At the revPBE0 level, As incorporated on the P sublattice in O8 P2 Sr1 Ti1 (space group C2/c) (1 out of 8) (remark: doubtful: the cell isn't fully relaxed) shows a calculated width of the largest electronic gap close to E_F of 5.327 eV and a calculated HOMO-LUMO gap of 5.327 eV. As measured, undoped O8 P2 Sr1 Ti1 (phase not stated) has an optical gap of 3.6 eV (UV absorption edge, UV-Vis absorption).

According to HSE06 hybrid DFT, Ge substituting for Sb (site 3 of 4) in a sheet of In2Sb4Se4Te5 (12.5% Ge) (remark: doubtful: the run may have ended in a false, metastable or unconverged electronic or spin state) has a calculated width of the largest electronic gap close to E_F of 0.737 eV.

According to CAM-B3LYP, a neutral Fr-on-Rb antisite defect in Ag3 Fr1 Rb2 Sb2 (space group R-3m) (simulation box of 32 atoms) has a calculated width of the largest electronic gap close to E_F of 4.239 eV and a calculated HOMO-LUMO gap of 4.239 eV.

According to HSE06 hybrid DFT, Ge incorporated on the Bi sublattice in Bi1 S4 Sc1 Tl2 (space group P2/m) (1 out of 4) has a calculated width of the largest electronic gap close to E_F of 0.521 eV and a calculated HOMO-LUMO gap of 0.000 eV.

According to rMS-RPBEl, In incorporated on the Ag sublattice in Ag2 O3 (space group Fdd2) (1 out of 12) has a calculated width of the largest electronic gap close to E_F of 0.650 eV and a calculated HOMO-LUMO gap of 0.650 eV.

At the DD-RSH-CAM level, Bi incorporated on the Zn sublattice in defect chalcopyrite ZnGa2Se4 (1 out of 5) shows a calculated width of the largest electronic gap close to E_F of 1.629 eV, a calculated HOMO-LUMO gap of 0.838 eV, a total magnetization of the cell of 1 Bohr magnetons and a largest on-site spin moment of 0.286 Bohr magnetons. As measured, undoped ZnGa2Se4 (defect chalcopyrite, I-4) has a band gap of 2.2 eV (298 K, approximate).

At the HSE06 hybrid DFT level, In incorporated on the Ag sublattice in Ag1 C1 N1 O1 (space group P2_1/m) (1 out of 8) shows a calculated width of the largest electronic gap close to E_F of 3.723 eV and a calculated HOMO-LUMO gap of 3.723 eV.

According to r2SCAN meta-GGA, vanadium incorporated on the Ru sublattice in Ba2 La1 O6 Ru1 (space group R-3) (1 out of 4) (remark: not the ground state) has a calculated width of the largest electronic gap close to E_F of 1.060 eV and a calculated HOMO-LUMO gap of 1.060 eV.

According to TPSSh, S incorporated on the O sublattice (next to 4 La) in La2 O7 Zr2 (space group Fd-3m) (1 out of 28) has a calculated width of the largest electronic gap close to E_F of 5.021 eV and a calculated HOMO-LUMO gap of 5.021 eV.

At the LAK level, Cd3 Se2 Te1 (space group Fdd2) shows a calculated width of the largest electronic gap close to E_F of 1.265 eV and a calculated HOMO-LUMO gap of 1.265 eV.

According to PBEsol+U, Bi substituting for Ge in ZnGeSn2O6 (space group R3) (1 in 4) has a calculated width of the largest electronic gap close to E_F of 0.933 eV and a calculated HOMO-LUMO gap of 0.000 eV.

At the HSE06 hybrid DFT level, Zr incorporated on the Mg sublattice in antifluorite Mg2Ge (space group Fm-3m) (1 out of 16) (remark: doubtful: the moment doesn't fit the electron count, so bands are partly filled on this k-mesh) shows a calculated width of the largest electronic gap close to E_F of 0.489 eV, a calculated HOMO-LUMO gap of 0.000 eV, a total magnetization of the cell of 1.25 Bohr magnetons and a largest on-site spin moment of 0.468 Bohr magnetons. In the lab, undoped Mg2Ge (Fm-3m) shows a band gap of 0.57 eV.

According to HSE06 hybrid DFT, Al substituting for Zn (site 1 of 2) in Mg3CdZn2O6 (space group Pmm2) (1 in 8) has a calculated width of the largest electronic gap close to E_F of 2.499 eV and a calculated HOMO-LUMO gap of 0.000 eV.

According to DFT-LDA, I6 Sn1 Sr2 (space group R-3m) has a calculated width of the largest electronic gap close to E_F of 1.784 eV and a calculated HOMO-LUMO gap of 1.784 eV.

At the HISS level, SrGd2Al2O7 (space group I4/mmm) shows a calculated width of the largest electronic gap close to E_F of 5.897 eV, a calculated HOMO-LUMO gap of 5.897 eV and a largest on-site spin moment of 6.923 Bohr magnetons.

At the HSE06 hybrid DFT level, Cd incorporated on the Au sublattice in Au1 Cu2 S4 Sb1 (space group I-42m) (1 out of 4) shows a calculated width of the largest electronic gap close to E_F of 0.811 eV and a calculated HOMO-LUMO gap of 0.000 eV.

At the BEEF-vdW level, Ru substituting for Ta in Na3TaS4 (space group I-42m) (1 in 5) (remark: doubtful) shows a calculated width of the largest electronic gap close to E_F of 0.820 eV.

According to HSE06 hybrid DFT, a neutral vacant O site (3-fold site) in Ba1 Cl2 O8 (space group Fddd) (simulation box of 44 atoms) has a calculated width of the largest electronic gap close to E_F of 7.117 eV and a calculated HOMO-LUMO gap of 7.117 eV.

At the r2SCAN meta-GGA level, Se incorporated on the N sublattice in Ag1 C1 N1 S1 (space group Pnnm) (with 25% selenium) (remark: doubtful) shows a calculated width of the largest electronic gap close to E_F of 0.621 eV. In experiments on Ag1 C1 N1 S1 (C2/c), the band gap is 3.4 eV (powder, nanostructure, diffuse reflectance).

At the HSE06 hybrid DFT level, Ge incorporated on the Sc sublattice in B1 ScN (1 out of 27) shows a calculated width of the largest electronic gap close to E_F of 0.956 eV and a calculated HOMO-LUMO gap of 0.000 eV. When undoped ScN (Fm-3m) is measured, the band gap is 0.9 eV.

According to HSE06+D3(BJ), Ti incorporated on the Bi sublattice in rhombohedral Bi2Se3 (1 out of 14) (remark: doubtful) has a calculated width of the largest electronic gap close to E_F of 0.686 eV. When undoped Bi2Se3 (tetradymite, R-3m) is measured, the band gap is 0.27 eV (298 K).

At the HSE06+D3(BJ) level, Co incorporated on the In sublattice (site 2 of 2) in ε-InSe (space group P-6m2) (1 out of 16) shows a calculated width of the largest electronic gap close to E_F of 0.653 eV, a calculated HOMO-LUMO gap of 0.048 eV, a total magnetization of the cell of 2 Bohr magnetons and a largest on-site spin moment of 2.429 Bohr magnetons. Experimentally, undoped InSe (P-6m2) has a band gap of 1.31 eV (4 K, near-band-edge photoluminescence peak).

At the PBEsol+D3(BJ) level, a neutral vacant O site (site 5 of 10) in hilgardite-1A (Ca2H2B5O10Cl) (space group P1) (simulation box of 40 atoms) shows a calculated width of the largest electronic gap close to E_F of 4.221 eV and a calculated HOMO-LUMO gap of 4.221 eV.

At the r2SCANh level, Ga incorporated on the Cu sublattice in Cu1 F6 Pb1 (space group P-1) (1 out of 4) (remark: doubtful: the moment doesn't fit the electron count, so bands are partly filled on this k-mesh) shows a calculated width of the largest electronic gap close to E_F of 0.560 eV, a calculated HOMO-LUMO gap of 0.000 eV, a total magnetization of the cell of 2.25 Bohr magnetons and a largest on-site spin moment of 0.818 Bohr magnetons.

According to HSE06 hybrid DFT, Bi incorporated on the Sn sublattice in Ge1 Si10 Sn1 (space group Pmm2) (1 out of 4) has a calculated width of the largest electronic gap close to E_F of 0.703 eV and a calculated HOMO-LUMO gap of 0.000 eV.

At the r2SCAN+rVV10 level, Al2 Si1 Te1 (space group I-42d) shows a calculated width of the largest electronic gap close to E_F of 1.226 eV and a calculated HOMO-LUMO gap of 1.226 eV.

According to HSE06 hybrid DFT, Lu2 Te3 (space group R-3) has a calculated width of the largest electronic gap close to E_F of 1.605 eV and a calculated HOMO-LUMO gap of 1.605 eV.

At the SCAN0 level, Br4 Hg1 Pb2 (space group C2/m) shows a calculated width of the largest electronic gap close to E_F of 3.092 eV and a calculated HOMO-LUMO gap of 3.092 eV.

According to HSE06 hybrid DFT, Sn substituting for Sb (next to 4 Ga) in InGa4As2Sb3 (space group I-4m2) (1 in 15) has a calculated width of the largest electronic gap close to E_F of 0.339 eV and a calculated HOMO-LUMO gap of 0.000 eV.

According to r2SCAN+rVV10, Ge incorporated on the P sublattice in F2 O6 P2 Ti1 (space group P-3) (1 out of 6) (remark: doubtful: the moment doesn't fit the electron count, so bands are partly filled on this k-mesh) has a calculated width of the largest electronic gap close to E_F of 2.977 eV and a calculated HOMO-LUMO gap of 0.000 eV.

At the DD-RSH-CAM level, a neutral vacant Mn site (site 1 of 3) in Mn3 O6 W1 (space group R3) (simulation box of 40 atoms) shows a calculated width of the largest electronic gap close to E_F of 2.988 eV, a calculated HOMO-LUMO gap of 2.988 eV, a total magnetization of the cell of 23 Bohr magnetons and a largest on-site spin moment of 4.503 Bohr magnetons.

At the DD-r2SCANH level, a neutral vacant O site (next to 1 Ge and 2 Hf) in ordered HfSn0.5Ge0.5O4 (space group C2/m) (simulation box of 36 atoms) shows a calculated width of the largest electronic gap close to E_F of 3.800 eV and a calculated HOMO-LUMO gap of 3.800 eV.